Simulation summary

When BaNiO3 (P63mc) (+2% biaxial strain in the (0001) plane, other dimensions held) is calculated with DFT-PBEsol (remark: without LO-TO splitting), the highest zone-center phonon frequency is 632 cm-1. We ran PET-OMat-S (machine-learned potential) on Cd2HgSeTe2 (Cm) (+2.25% shear strain between [001] and [010]) and found that its lowest optical phonon at the zone centre (negative if imaginary) is 26.87 cm⁻¹. When CsSrH2F (P4/mmm) is calculated with DFT (LDA), the calculated band gap is 2.35 eV. We ran PBEsol+D3 on AlAsSiS (P3m1, trigonal) and found that its mean electron effective mass is 0.51 m_e. We ran SCAN+rVV10 on fluorite-type chromium(IV) oxide (Fm-3m, cubic) and found that its net magnetic moment is 0.67 μB/atom. When CrO2 (P42/mnm) is measured, the saturation moment per atom is 0.67 μB (approximate). We ran DFT (LDA) on Ti2NiPd5 (I4/mmm, tetragonal) (remark: doubtful: it includes the strain energy of another functional's geometry) and found that its formation energy is -0.61 eV/atom. When orthorhombic tungsten diphosphide ((001) in-plane biaxial strain of +2%) is calculated with HISS, the volume is 14.8 Å³/atom. When unstrained WP2 (Cmc21) is measured, the volume is 14.64 Å³/atom (diffraction). We ran DFT-PBEsol on LaTiPt2Zn (I-4m2) (+2.25% biaxial strain in the (100) plane) and found that its lowest optical phonon at the zone centre (negative if imaginary) is 76.20 cm⁻¹. We ran DFT-HSE06 on ZrPd2Au (I4/mmm, tetragonal) and found that its volume is 16.6 Å³/atom. We ran DFT-HSE06 on Rh3Al (P6_3/mmc, hexagonal) (lattice parameters set to Rh3In values) and found that its density of states within about 0.2 eV of the Fermi level is 0.560 states/eV per atom. We ran PET-OMat-S+D3(BJ) (machine-learned potential) on LiAgB2S4 (I-4, tetragonal) and found that its formation energy is -0.64 eV/atom. When OsHBr6 (C2/m) (at 2 GPa) is calculated with PBEsol+SOC, the net magnetic moment is 0.00 μB/atom. When PdAuAgIn (I-4m2) (-3.6% biaxial strain in the (100) plane) is calculated with optB86b-vdW, the density of states within about 0.2 eV of the Fermi level is 0.354 states/eV per atom and the mean Fermi velocity is 10.13 10⁵ m/s. When NbRuIrCo (Pmmm, orthorhombic) (under 3 GPa pressure) is calculated with HISS, the calculated band gap is 0.00 eV. When YSF (Pnma) is calculated with DFT-r2SCAN, the static dielectric constant is 11.3. When ferroelectric LiNbO3 (R3c) is calculated with DFT-r2SCAN, the lattice constant a is 5.137 Å, the lattice constant c is 13.88 Å, the density is 4.642 g/cm³, the mean distance to the nearest neighbour is 1.913 Å, the shortest distance from Li to its first shell of neighbours is 2.049 Å and the longest distance from Li to its first shell of neighbours is 2.239 Å. When it is measured, a = 5.148 Å (trigonal, single crystal) and the density is 4.628 g/cm³ (ilmenite, single crystal). We ran DFT (LDA) on Au2PdIn (I4/mmm, tetragonal) and found that its density of states within about 0.2 eV of the Fermi level is 0.356 states/eV per atom and its mean Fermi velocity is 9.725 10⁵ m/s. When CSi3 (P-6m2, hexagonal) ((0001) in-plane biaxial strain of +0.75%) is calculated with MEAM (force field) (remark: without LO-TO splitting), the highest zone-center phonon frequency is 824 cm-1. We ran r²SCAN+D3(BJ) on YZnNS (R-3m, rhombohedral) and found that its hole mass (harmonic mean over directions) is 0.428 m_e. When NaMgAs (P-6m2, hexagonal) is calculated with PET-MAD-S 1.6 (machine-learned potential), the volume is 25.8 Å³/atom. When NaMgAs (P4/nmm) is measured, the volume is 23.18 Å³/atom (diffraction). When Mg2ZnO3 (P4/nmm, tetragonal) (uniaxial strain ε = +1.5% along [100]) is calculated with vdW-DF2, the energy relative to the unstrained cell is 1.519 meV/atom and the uniaxial stress, positive in tension is 3.347 GPa. When As2S3 (Pmn21) is calculated with PET-MAD-S 1.6+D3(BJ) (machine-learned potential), the volume is 26.3 Å³/atom. In experiments on As2S3 (P21/c), the volume is 23.14 Å³/atom (diffraction). We ran DFT-r2SCAN on In2Al4P5As (P3m1, trigonal) (lattice parameters set to Ga2Al4P5As values) (remark: without LO-TO splitting) and found that its highest zone-center phonon frequency is 510 cm-1. We ran r²SCAN+SOC on Y2ScAg3 (P4/mmm, tetragonal) and found that its formation energy is -0.32 eV/atom. When MgZnPt2O6 (R3, rhombohedral) is calculated with TASK, the mean electron effective mass is 1.36 m_e. When PdTl2Br6 (Fm-3m) is calculated with DFT-HSE06 (remark: without LO-TO splitting), the highest zone-center phonon frequency is 266 cm-1. When SrMg2Sn2 (I4/mmm) is calculated with DFT-PBEsol, the density of states within about 0.2 eV of the Fermi level is 0.390 states/eV per atom, the shear modulus (Hill average) is 15.67 GPa, the Young's modulus (Hill average) is 41.75 GPa, the elastic constant C11 is 69.94 GPa, the elastic constant C12 is 20.38 GPa and the elastic constant C13 is 30.03 GPa. When CaZn3Se3Te (R3m, rhombohedral) is calculated with DFT-PBEsol (remark: doubtful), the mean electronic relative permittivity is 6.997 and the long-wavelength refractive index (mean over directions) is 2.645. We ran rev-vdW-DF2 on double perovskite barium indium tantalate (remark: doubtful: it includes the strain energy of another functional's geometry) and found that its formation energy is -2.93 eV/atom. We ran SevenNet-l3i5 (machine-learned potential) on ordered Ga0.5Al0.5N (Cm, monoclinic) (uniaxial strain ε = +1.5% along [100]) and found that its energy relative to the unstrained cell is 2.034 meV/atom and its uniaxial stress, positive in tension is 3.894 GPa. When ordered Ni3Te1.5Se0.5 (R3, rhombohedral) (lattice parameters set to Pd6Te3Se values) is calculated with DFT-PBEsol, the density of states within about 0.2 eV of the Fermi level is 0.523 states/eV per atom. When MgNb2Rh3 (P4/mmm, tetragonal) is calculated with DFT-PBEsol, the volume is 15.2 Å³/atom.